First-principles data

| Crystal | Space group | System | Functional | Remark | Result | experiment |
|---|---|---|---|---|---|---|
| tetragonal tin monophosphide | - | - | DFT (PBEsol) | - | average volume per atom 22 A^3/atom | - |
| Cu2AlGaO4 | No. 164 | biaxial ε_∥ = -1%, (0001) plane | DFT (PBE) | doubtful | hole conductivity effective mass (directional harmonic mean) 4.051 m_0; avg. in-plane stress (+ = tension) -2.855 GPa | - |
| indium monotelluride | No. 12 | - | HSE06@PBE | doubtful: the step to a band edge, which was taken from another method's bands, may not hold here | theoretical band gap 0.5 eV | InTe (I4/mcm): band gap 0.22 eV (polycrystal, optical absorption) |
| GaAl3Sb4 | No. 9 | - | PBE0@PBE | - | theoretical band gap 2.0 eV | - |
| Sr3TiFeO6 | R-3c | - | PBE+U | - | unit cell dimension a 9.842 angstrom; c 10.96 angstrom | - |
| NaLiNbO2 | P3m1 | at 10 GPa | WC | - | theoretical band gap 0.0 eV | - |
| Ge7Sn | P3m1 | - | SevenNet-0 (machine-learned potential) | - | formation energy from the elements 0.0 eV atom⁻¹ | - |
| GaIn2BN4 | No. 8 | - | DFT (PBE) | - | average volume per atom 12 A^3/atom | - |
| CoMoGe2 | No. 4 | -1% axial strain in the [010] direction | DFT (PBEsol) | - | unit cell dimension a 4.827 angstrom; cell parameter along the b axis 4.665 angstrom; c 4.863 angstrom; mass density 9.101 g/cm³; mean nearest-neighbour (NN) spacing 2.403 angstrom; shortest Co nearest-neighbour distance 2.348 angstrom | - |
| V2SSe3 | P3m1 | +1% biaxial strain in the (0001) plane | optB86b-vdW | - | density of states within about 0.2 eV of the Fermi energy 0.453 states/eV per atom; spin polarization P close to the Fermi level -34.64 %; maximum site-projected spin moment 0.839 Bohr magnetons | - |
| Mo4SSe7 | No. 6 | +1% axial strain in the [100] direction | r2SCAN+D3(BJ) | - | average volume per atom 20 A^3/atom | - |
| wurtzite mercury sulfide | - | - | PET-MAD-S 1.6 (machine-learned potential) | - | isotropic shear modulus μ (Hill approximation) 12.83 GPa; Young's modulus E in the Hill approximation 35.66 GPa; C11 72.07 GPa; C12 48.67 GPa; C13 39.64 GPa; C33 86.59 GPa | - |
| TiSnTe | No. 156 | - | DFT (PBEsol) | - | mass density 7.130 g/cm³; mean nearest-neighbour (NN) spacing 2.754 angstrom; unit cell dimension a 3.485 angstrom; c 6.514 angstrom; ⟨d⟩ from the Te site to its 3 NNs 2.692 angstrom | - |
| Ge3Si3N8 | No. 146 | - | r2SCAN meta-GGA | doubtful | hole conductivity effective mass (directional harmonic mean) 1.496 m_0 | - |
| Mg2Sn2Se3Te3 | No. 8 | - | DFT (PBEsol) | - | average distance from the Mg site to the atoms in its nearest-neighbour shell 2.967 angstrom | - |
| Ti2Nb3CN4 | Immm | - | LAK | - | density of states within about 0.2 eV of the Fermi energy 0.402 states/eV per atom | - |
| alumina | No. 148 | +1% axial strain in the [0001] direction | PBE+D3(BJ) | - | hole conductivity effective mass (directional harmonic mean) 2.123 m_0; strain energy E_s 0.889 meV per atom; uniaxial stress (tension positive) 3.201 GPa | - |
| TaCrN2 | P3m1 | spins alternating (10-11) planes | DFT (PBEsol) | - | average volume per atom 11 A^3/atom | - |
| HfSn3O8 | No. 47 | at 6 GPa | PET-OMAD-S+D3(BJ) (machine-learned potential) | - | average volume per atom 10 A^3/atom | - |
| Cr5Te8 | No. 164 | - | DFT (PBE) | - | formation energy from the elements -0.2 eV atom⁻¹ | - |
| RbS2VO7 | P1 | - | r2SCAN meta-GGA | - | maximum site-projected spin moment 1.860 Bohr magnetons | - |
| FeCoNi2 | No. 119 | - | MACE-MPA-0 (machine-learned potential) | - | incompressibility 193 GPa | - |
| Fe2Co4AgSi | R-3m | - | DFT (PBEsol) | - | average volume per atom 11 A^3/atom | - |
| MoAl | No. 166 | - | revPBE | - | average volume per atom 16 A^3/atom | - |